Calculated properties

Within PBEsol, a (110)-oriented surface of plattnerite (PbO2) (thickness t = 14.1 Å) is found to have a γ_surf of 0.71 J m⁻².
Within PBEsol, Sb substituting for Bi in Pd3Bi2MnO8 (P-1) (1 in 4) is found to have a substitutional energy of 0.21 eV.
Within rev-vdW-DF2, a substitutional B impurity at the C site (site 6 of 7) in Hf2Ta3Nb2C7 (I4mm) (x_B = 14.3%) is found to have a density of electronic states g(E) within roughly 0.4 eV on either side of the Fermi level of 0.311 states/eV per atom.
Within SOGGA, Sc3Rh4Cu (R-3m) is found to have a density of electronic states g(E) within roughly 0.2 eV on either side of the Fermi level of 0.425 states/eV per atom.
Ti4CoNi (Cmmm) was studied in PBEsol (remark: doubtful: it relaxed to a cell whose proportions differ from the given one's by over 8%), where its average volume per atom equals 13.9 Å³ per atom.
Within r2SCAN+rVV10, Ni2AuIn2 (P4/mbm) is found to have a density of electronic states g(E) within roughly 0.2 eV on either side of the Fermi level of 0.512 states/eV per atom.
When Cu3Nb2O8 (P-1) is measured, the band gap is 2.5 eV (film, 145 nm, 295 K, UV-vis absorption edge). Within HSE06, Cu3Nb2O8 (P-1) (remark: not the ground state; doubtful) is found to have a calculated maximum gap around the Fermi energy of 2.868 eV.
A neutral In-on-Sb antisite in InAl3As3Sb (Amm2) (32-atom cell) was studied in LDA, where its calculated energy separation between the highest filled and lowest empty states equals 0.000 eV.
a (110)-oriented half-Heusler MgPdSb surface (thickness t = 15.5 Å) was studied in rMGGAC, where its work function equals 4.40 eV.
Within HISS, a (010)-oriented CaO2 surface (C2/c) (thickness t = 8.9 Å) is found to have a CBM depth below vacuum of 1.04 eV.
Y3RuAu2 (P4/mmm) was studied in r2SCAN, where its unit cell dimension a equals 3.500 Å and its length of lattice vector c equals 10.70 Å.
Within PET-OMat-S (machine-learned potential), CoGa2 (P4/mmm) is found to have a Debye temperature ΘD from the average sound velocity of 390.0 K.
Within r2SCAN, the (110) surface of half-Heusler ZrNiGe (F-43m) (8.2 Å film) is found to have a nearest-neighbor distance averaged over all atoms of 2.443 Å, a slab thickness between the outermost nuclei of 6.214 Å and a minimum interatomic distance of 2.398 Å.
Within r2SCAN, a (001)-oriented ScTiP surface (P4/nmm) (thickness t = 14.1 Å) is found to have a calculated Eg of 0.00 eV.
Experiment gives CuRh2O4 (tetragonally distorted spinel, I41/amd) an ordered moment of 0.56 μB (powder, for Cu, 4 K, neutron scattering). Within HISS, CuRh2O4 (Fd-3m) is found to have a maximum spin magnetic moment on a single atom of 0.828 μ_B.
Within r2SCAN, neutral antisite Pd on the Ni sublattice in Pd3Ni (P4/mmm) (32-atom supercell, Pd-rich conditions) is found to have a defect formation energy of 0.19 eV.
Within PBEsol, Ti2NbCN2 (I4mm) is found to have a bulk elastic modulus of 298 GPa.
A substitutional Bi impurity at the Ge site (site 1 of 5) in Sn4Si4C3Ge5 (P1) (1 out of 10) was studied in r2SCAN (remark: doubtful: it includes the strain energy of another functional's geometry), where its substitutional energy equals 1.74 eV.
Within Stillinger-Weber (force field), ordered Cd0.2Hg0.4Zn0.4Se (R3m) (remark: without LO-TO splitting) is found to have a top zone-centre optical mode of 318 cm^-1.
Ga substituting for Al in In5Al (Fmmm) (1 in 4) was studied in r2SCAN, where its density of electronic states g(E) within roughly 0.4 eV on either side of the Fermi level equals 0.413 states/eV per atom.
TaWMo2Ge4Si4 (Imm2) was studied in HSE06, where its density of electronic states g(E) within roughly 0.4 eV on either side of the Fermi level equals 0.225 states/eV per atom and its enthalpy of mixing ΔH_mix from the Amm2 end members WMoGe2Si2 and TaMoGe2Si2 equals 5.866 meV atom⁻¹.
S substituting for O (site 2 of 2) in 9R-BaRuO3 (R-3m) (1 in 18) was studied in HSE06, where its substitutional energy equals 1.82 eV.
Within HSE06, a (0001)-oriented Fe surface (R-3m) (thickness t = 3.9 Å) is found to have a density of electronic states g(E) within roughly 0.2 eV on either side of the Fermi level of 1.009 states/eV per atom.
A substitutional Mo impurity at the Fe site (site 4 of 5) in Fe7Pt3Ni2 (P2/m) (1 out of 14) was studied in PBEsol, where its unit cell dimension a equals 5.147 Å, its unit-cell parameter b equals 3.717 Å, its length of lattice vector c equals 8.150 Å, its mean distance between the dopant and its 12 nearest neighbours equals 2.610 Å and its relative variation of the volume per atom equals 0.884 %.